DFT results

Q: What does r²SCAN give for the neutral H interstitial (H_i) in tetragonal LaCoSi in P4/nmm, no. 129 (24-atom cell) (remark: doubtful)?
A: The total magnetization of the cell is 2.515 μB.

Task: estimate the GGA-PBE result for the (001) surface of NiFe in Cccm (6.2 Å film).
Answer: average DOS within approximately ±0.2 eV of the Fermi level 1.050 states/eV per atom, spin polarization near the Fermi level -62.93 % and maximum local spin moment 2.932 μB

Task: estimate the GGA-PBEsol result for neutral interstitial C (C_i) in orthorhombic CsNC in Amm2, no. 38 (36-atom cell).
Answer: greatest distance moved by any host atom 1.026 Å

Q: What does GGA-PBEsol give for a Zr dopant on a Ti site (Zr_Ti) (site 2 of 2) in orthorhombic HfTi3N4 in Cmmm, no. 65 (under +1% of biaxial strain in the (001) plane ({110} on the underlying cubic axes), 8.33% Zr)?
A: The cell parameter a is 6.115 Å, the length of lattice vector b is 8.665 Å, the c lattice constant is 3.050 Å, the mean distance between the dopant and its 6 nearest neighbours is 2.187 Å and the per-atom volume change ΔV/V0 is 0.989 %.

Task: estimate the rev-vdW-DF2 result for a Tl dopant on a Cd site (Tl_Cd) in trigonal PbCdSSe in P3m1, no. 156 (1 in 9).
Answer: cell parameter a 4.062 Å, c lattice constant 7.067 Å, mean distance between the dopant and its 6 nearest neighbours 2.964 Å and per-atom volume change ΔV/V0 0.776 %

In the lab, undoped La2O3 (P-3m1) shows a band gap of 6.0 eV (indirect, approximate).
Task: estimate the revPBE result for a F dopant on an O site (F_O) (4-fold site) in hexagonal lanthana in P-3m1, no. 164 (1 in 18).
Answer: computed largest energy gap near the Fermi level 3.948 eV and computed gap between the highest occupied and lowest unoccupied levels 0.000 eV

Task: estimate the GGA-PBE result for the (001) face of monoclinic ZrTiO4 (zirconium titanate) in P2/c, no. 13 (10.3 Å film).
Answer: conduction band minimum below the vacuum level 3.86 eV

Experimentally, TiO2 (rutile, P42/mnm) has a mean surface energy of 2.2 J/m² (anhydrous surface).
Task: estimate the PBE+U result for the (100) face of titanium dioxide(B) (5.8 Å film) (remark: doubtful: it includes the strain energy of another functional's geometry).
Answer: specific surface energy 1.33 J/m^2

Q: What does optB86b-vdW give for an ultrathin sheet of monoclinic ZrSn2Se6 in C2/m, no. 12 (2 layers)?
A: The conduction band minimum below the vacuum level is 5.79 eV.

Task: estimate the r²SCAN result for orthorhombic Co3Fe2NiP4 in Pmm2, no. 25.
Answer: magnetic moment 0.26 Bohr magnetons per atom

Q: What does HSE06@PBE give for the (110) surface of InAlSb2 in I-42d (4.5 Å film)?
A: The conduction band minimum below the vacuum level is 3.46 eV.

Task: estimate the GGA-PBEsol result for monoclinic TaVO5 in P21/m, no. 11 (remark: doubtful: it includes the strain energy of another functional's geometry).
Answer: E_form -2.56 eV per atom

When ZrC (Fm-3m) is measured, the volume is 12.98 Å³/atom (298 K, diffraction).
Q: What does GGA-PBE give for B1 zirconium carbide?
A: The mean atomic volume is 13.1 Å³/atom.

Q: What does vdW-DF2 give for the (10-10) surface of LuS in P63/mmc (15.7 Å film) (remark: doubtful: it includes the strain energy of another functional's geometry)?
A: The specific surface energy is 0.84 J/m^2.

Q: What does GGA-PBEsol give for a neutral Ru antisite on the Pt site (Ru_Pt) in rhombohedral Ru2Pt in R32, no. 155 (24-atom cell, Pt-rich)?
A: The ΔEf is -0.41 eV.

Task: estimate the GGA-PBEsol result for the (010) surface of PdAuSn8 in C222 (5.8 Å film).
Answer: work function Φ 4.20 eV